Simulation summary

In2Ga3P4Sb (space group R3m), +1.6% equibiaxial strain in (0001) by PBE0 -> theoretical smallest direct gap 0.948 eV, energy relative to the unstrained cell 5.832 meV/atom, mean in-plane stress, positive in tension 2.381 GPa
rhombohedral WS2, -0.8% [1-100] uniaxial strain by GFN1-xTB (tight binding) (remark: doubtful: it relaxed to a cell whose proportions differ from the given one's by over 8%) -> theoretical smallest direct gap 2.130 eV; vs expt.: unstrained WS2 (3R, R3m): smallest direct gap 2.06 eV (77 K, A exciton transition energy, exciton binding not added)
CoAg3C6P6 (space group P-31m) by DD-RSH-CAM -> theoretical smallest direct gap 2.766 eV
ScInS2 (space group P63/mmc) by HSE06 -> theoretical smallest direct gap 2.221 eV, energy relative to the R3m structure -13.60 meV/atom
In2Ga2S3Se (space group R3m), +1% biaxial strain in the (0001) plane by HLE16 -> theoretical smallest direct gap 1.386 eV
ordered Sc0.5Al0.5N (space group Cm), constrained to the ScGaN2 lattice by HSE06 -> theoretical smallest direct gap 3.923 eV
Bi6WO12 (space group R-3) by HLE17 -> theoretical smallest direct gap 2.847 eV
Cs2NaGaCl6 (space group Fm-3m) by evGW0@r²SCAN -> theoretical smallest direct gap 6.119 eV
CsAgCl2 (space group P4/nmm) by WC -> theoretical smallest direct gap 2.355 eV
Ba2La2Ag2SeS5 (space group Cm) by DD-r²SCANH+SOC -> theoretical smallest direct gap 2.579 eV
PbFCl-type BaFBr by LDA -> theoretical smallest direct gap 4.645 eV; vs expt.: band gap 8.3 eV (excitation spectrum threshold)
GaAl3N2P2 (space group Pm), [001] axis strained by +4.5%, remaining dimensions unchanged by revM06 -> theoretical smallest direct gap 2.909 eV
Ga4As2BiP (space group I-4), +0.8% equibiaxial strain in (110) by HSE12s -> theoretical smallest direct gap 0.638 eV, energy relative to the unstrained cell 1.438 meV/atom, mean in-plane stress, positive in tension 1.181 GPa
CaMg2As2O8 (space group P-3) by DD-RSH-CAM -> theoretical smallest direct gap 8.496 eV
2H-MoTe2 (space group P63/mmc), +1% uniaxial strain along [11-20], other dimensions held by M08-HX -> theoretical smallest direct gap 3.297 eV; vs expt.: unstrained MoTe2 (P63/mmc): smallest direct gap 1.03 eV (room-temperature photoluminescence)
Ga6Se5S (space group P3m1) by HSE06+D3(BJ) -> theoretical smallest direct gap 1.849 eV
WMo2Se2Te4 (space group P3m1), +2% (0001) biaxial strain, out-of-plane dimension fixed by optB88-vdW -> theoretical smallest direct gap 0.278 eV
BaS3 (space group Aea2) by r²SCAN -> theoretical smallest direct gap 1.395 eV; vs expt.: BaS3 (P-421m): optical gap 2.6 eV (give or take 0.1, at room temperature, from a Tauc plot of transmittance, on a polycrystalline film)
In2Ga2AlSb5 (space group R3m) by HISS+SOC -> theoretical smallest direct gap 0.272 eV
Rb2AuBr (space group R3m) by PBEsol+D3(BJ)+SOC -> theoretical smallest direct gap 2.849 eV
Au2CaSiTe4 (space group I-42m) by HSE06 -> theoretical smallest direct gap 1.145 eV, hole mass (harmonic mean over directions) 0.341 m_e
ScNaSSe (space group R3m), constrained to the ScAgSSe lattice by r²SCAN-L -> theoretical smallest direct gap 2.372 eV
RbBrF2 (space group P63/mmc), -1% equibiaxial strain in (0001) by HISS -> theoretical smallest direct gap 5.468 eV, energy relative to the unstrained cell 0.311 meV/atom, mean in-plane stress, positive in tension -0.186 GPa
InPS3Se (space group P1), +1.5% [001] uniaxial strain by N12 -> theoretical smallest direct gap 2.332 eV
Zn3Al2Te6 (space group R3) by HSE06 -> theoretical smallest direct gap 2.453 eV
YInGe2O7 (space group C2), +1% equibiaxial strain in (001) by r²SCAN+rVV10+SOC -> theoretical smallest direct gap 3.561 eV
LuAl2N3 (space group Imm2) by HSE06 -> theoretical smallest direct gap 3.291 eV, hole mass (harmonic mean over directions) 1.456 m_e, shear modulus (Hill average) 72.00 GPa, Young's modulus (Hill average) 189.9 GPa, Poisson's ratio (Hill average) 0.319, longitudinal speed of sound in a polycrystal 6.648 km/s
VBiO5 (space group C2/c), -0.75% equibiaxial strain in (001) by AM05+U -> theoretical smallest direct gap 1.045 eV
4H-Ge (space group P63/mmc), -0.8% [11-20] uniaxial strain by GW (G0W0@HSE06) -> theoretical smallest direct gap 0.804 eV
Ba2AlTaO6 (space group Fm-3m) by QSGW -> theoretical smallest direct gap 6.390 eV
MgWO4 (space group I41/a) by HSE06 -> theoretical smallest direct gap 4.512 eV; vs expt.: MgWO4 (wolframite, P2/c): band gap 4.06 eV (direct, optical absorption)
BeSiP2 (space group I-42d) by GLLB-SC -> theoretical smallest direct gap 2.025 eV